First-principles data

| formula | space group | case | theory | remark | volume per atom [Å³/atom] | expt. |
|---|---|---|---|---|---|---|
| delafossite-type copper tantalum nitride | - | under biaxial strain of +1.6% in the (101̄0) plane | PET-OMAD-S (machine-learned potential) | - | 12 | unstrained CuTaN2 (R-3m): volume 12.38 Å³/atom (293 K, diffraction) |
| H₄CuO₂Cl₂ | No. 12 | - | PET-OMat-S (machine-learned potential) | not the ground state | 14 | H4CuO2Cl2 (Pmna): volume 12.57 Å³/atom (diffraction) |
| Co3PdSi4 | R3 | at 4 GPa | PET-OMat-S (machine-learned potential) | - | 11 | - |
| K2Te3 | Pnma | - | GGA-PBEsol | - | 37 | volume 37.70 Å³/atom (diffraction) |
| Co₂CdO₃ | No. 12 | under biaxial strain of +2% in the (001) plane | GGA-PBE | - | 11 | - |
| ordered Mg₀.₅Zn₀.₅SnO₃ | No. 146 | - | rigid-ion Morse (force field) | - | 11 | - |
| HfSi₃O₈ | No. 12 | - | GGA-PBE | - | 9 | - |
| BAl₃As₄ | No. 38 | under biaxial strain of -1.5% in the (100) plane | GFN1-xTB (tight binding) | - | 19 | - |
| BaSrHf2Pd4Bi4 | R3m | - | GGA-PBEsol | - | 26 | - |
| SeSi3O8 | C2 | - | GGA-PBEsol | - | 14 | - |
| ordered Al₀.₅Ga₀.₅P | No. 160 | - | PET-OMAD-S (machine-learned potential) | - | 20 | - |
| InSbSeTe₂ | No. 160 | under biaxial strain of -4.5% in the (0001) plane | PET-MAD-S 1.6+D3(BJ) (machine-learned potential) | - | 28 | - |
| monoclinic HfO2 | P21/c | -0.5% biaxial strain in the (100) plane | GGA-PBE | - | 12 | unstrained HfO2 (P21/c): volume 11.53 Å³/atom (diffraction) |
| SnPbSe₂ | No. 160 | - | rev-vdW-DF2 | - | 34 | - |
| Cd2PI | R3m | -1% biaxial strain in the (0001) plane | PET-OMat-S+D3(BJ) (machine-learned potential) | - | 31 | - |
| NaYOS | Pmm2 | - | GGA-PBEsol | - | 22 | - |
| KBiO3 | R-3c | - | GGA-PBE | - | 15 | - |
| vanadium(II) selenide | No. 63 | under biaxial strain of +3% in the (001) plane | MACE-MPA-0 (machine-learned potential) | doubtful: it relaxed to a cell whose proportions differ from the given one's by over 8% | 18 | unstrained VSe (P63/mmc): volume 16.59 Å³/atom (diffraction) |
| ordered LiTa₀.₅Nb₀.₅O₃ | No. 148 | - | MACE-MPA-0 (machine-learned potential) | - | 11 | - |
| ordered Hf₀.₅Zr₀.₂₅Ti₀.₂₅Se₂ | No. 164 | - | optB88-vdW | - | 25 | - |
| ReMo₃S₈ | No. 25 | - | GFN1-xTB (tight binding) | doubtful: it relaxed to a cell whose proportions differ from the given one's by over 8% | 18 | - |
| WSiC₂ | No. 156 | uniaxial strain ε = -1% along [112̄0] | GGA-PBEsol | - | 11 | - |
| ordered Mg₀.₂₅Zn₀.₇₅O | No. 121 | under biaxial strain of +1.2% in the (001) plane | rigid-ion Morse (force field) | - | 12 | - |
| GaV₆Ge | No. 200 | under biaxial strain of +1% in the (001) plane | MACE-MPA-0 (machine-learned potential) | - | 14 | - |